Sr2MgWO6 in P4/mcc / revPBE / computed bandgap energy 1.61 eV [experimental value: Sr2MgWO6 (phase not stated): optical gap = 3.6 eV (absorption onset, approximate)]
monoclinic NiPdPtCo in No. 6, -1% isotropic strain within the (001) plane / PBEsol / longest Ni–X distance (X = first-shell neighbor) 2.701 Å / εzz (z normal to the (001) plane) 1.195 %
monoclinic NbTaO5 in No. 11, biaxially strained by +1.6% in the (001) plane, cell otherwise fixed / PBE / mean NN distance 1.890 Å / minimum distance from Nb to its nearest neighbors 1.783 Å / longest Nb–X distance (X = first-shell neighbor) 2.230 Å
rhombohedral W2Ta5C7 in No. 166 / r2SCAN / cell volume per atom 10.9 Å³/atom
LuH2Cl in P6/mmm, on the lattice of YH2Cl / PBEsol / computed bandgap energy 0.00 eV
TiZrMo4 in F-43m, at 10 GPa / PBEsol / electronic density of states near the Fermi level (within about 0.2 eV) 0.564 states/eV per atom
rhombohedral ordered Sn0.1Si0.9 in No. 160 / PET-MAD-S 1.6 (machine-learned potential) / modulus of rigidity (Hill average) 48.49 GPa / Hill-averaged Young's modulus 121.0 GPa / C11 149.5 GPa / C12 48.07 GPa / C13 39.11 GPa / C33 169.2 GPa
ZrSSe, 2D sheet, +0.5% equibiaxial in-plane strain / HSE06@PBE / computed bandgap energy 1.59 eV
LaAgTa2O7 in I-4m2 / r2SCAN+D3(BJ) / computed Eg (direct) 1.634 eV
rhombohedral GaInSe3 in No. 148 / PBE / ρ_calc 5.725 g cm⁻³ / mean NN distance 2.619 Å / a 6.783 Å / c-axis length 18.41 Å / mean distance d_avg of the 4 nearest atoms from the Se site 2.724 Å
tetragonal GaY2N3 in No. 139 / PBEsol / wavenumber of the lowest-lying optical phonon at the Brillouin zone centre (negative if imaginary) -250.8 cm-1
HfCrCN in R3m, at 5 GPa / WC / electronic density of states near the Fermi level (within about 0.2 eV) 0.452 states/eV per atom / mean Fermi speed 3.375 10⁵ m/s / spin polarization P close to the Fermi level 54.49 % / highest spin magnetic moment among all atomic sites 2.363 Bohr magnetons
BaPbTi2O6 in Pmm2, -1.6% biaxial strain in the (010) plane / PBEsol (remark: doubtful) / effective mass of electrons 0.66 m_0
MnWCoNi in Fmmm, -0.75% biaxial strain in the (001) plane / PET-OMAD-S (machine-learned potential) / cell volume per atom 11.4 Å³/atom
Si6Ge5Sn in P3m1 / PET-OMat-S (machine-learned potential) / incompressibility 68 GPa
orthorhombic cesium lead bromide, under uniaxial strain of +2% in the [100] direction / MACE-MPA-0+D3(BJ) (machine-learned potential) / cell volume per atom 38.1 Å³/atom [experimental value: unstrained CsPbBr3 (Pnma): volume = 39.66 Å³/atom (293 K, diffraction)]
monoclinic ordered Mg0.5Zn0.5WO4 in No. 3, under uniaxial strain of +2.4% in the [001] direction / PET-OMAD-S+D3(BJ) (machine-learned potential) / cell volume per atom 10.9 Å³/atom
tetragonal ZnCoTe2 in No. 115, -1.5% isotropic strain within the (001) plane / CHGNet 0.3.0+D3(BJ) (machine-learned potential) / largest normal-mode wavenumber at the simulation cell's Brillouin-zone center 227.7 cm-1 / E(ε) − E(0) 0.952 meV atom⁻¹ / direction-averaged in-plane stress σip (positive for tension) -0.463 GPa
Fe2CoAs3 in Pm / PBE / a 5.319 Å / cell parameter along the b axis 3.402 Å / c-axis length 17.78 Å / cell angle beta (conventional cell) 90.40 deg
hexagonal ordered Hf0.5Zr0.5N in No. 187, biaxially strained by -3% in the (0001) plane, cell otherwise fixed / rSCAN / electronic density of states near the Fermi level (within about 0.2 eV) 0.259 states/eV per atom
monoclinic SnSi4CGe4 in No. 8 / SCAN (remark: doubtful: it includes the strain energy of another functional's geometry) / E_form 0.21 eV per atom
LiAgGa2S4 in I-42m / PBEsol (remark: without LO-TO splitting) / highest-frequency Γ mode without LO–TO splitting 409 cm-1
GeSi3 in R3m / optB86b-vdW (remark: without LO-TO splitting) / highest-frequency Γ mode without LO–TO splitting 488 cm-1 [experimental value: Si0.75Ge0.25 (diamond-type random alloy, Fd-3m): highest zone-centre phonon = 502 cm⁻¹ (film, 300 K, Raman scattering)]
cubic gallium antimonide (GaSb) in No. 205 / PBEsol / electronic density of states near the Fermi level (within about 0.4 eV) 0.181 states/eV per atom
Zn3GeO4 in Cm / HSE06@PBE / computed bandgap energy 1.07 eV
tetragonal MoW2O9 in No. 123 / PBEsol / electronic density of states near the Fermi level (within about 0.4 eV) 0.132 states/eV per atom
GaBSb2 in P-4m2 / PBEsol / wavenumber of the lowest-lying optical phonon at the Brillouin zone centre (negative if imaginary) 70.00 cm-1
monoclinic ordered Zr0.5Ti0.5Si in No. 11 / PBEsol / a 5.139 Å / cell parameter along the b axis 3.697 Å / c-axis length 6.735 Å / ρ_calc 5.069 g cm⁻³ / mean NN distance 2.530 Å / cell angle beta (conventional cell) 91.21 deg
tetragonal InBP2 in No. 115, biaxially strained by +3% in the (001) plane, cell otherwise fixed / GW (G₀W₀@PBE) / computed Eg (direct) 0.891 eV
tetragonal Nb2PbSrO6 in No. 123 / PBEsol / ρ_calc 7.328 g cm⁻³ / mean NN distance 2.174 Å / a 4.022 Å / c-axis length 8.076 Å / mean distance d_avg of the 6 nearest atoms from the Nb site 2.014 Å
hexagonal WSSe in No. 187, biaxially strained by -3% in the (0001) plane, cell otherwise fixed / PBE0 / computed bandgap energy 2.08 eV [experimental value: WSSe (P3m1): optical gap = 1.9 eV (film, 1 layer, 0 K, photoluminescence)]
tetragonal BiTlSSe in No. 123 / SevenNet-l3i5 (machine-learned potential) / incompressibility 51 GPa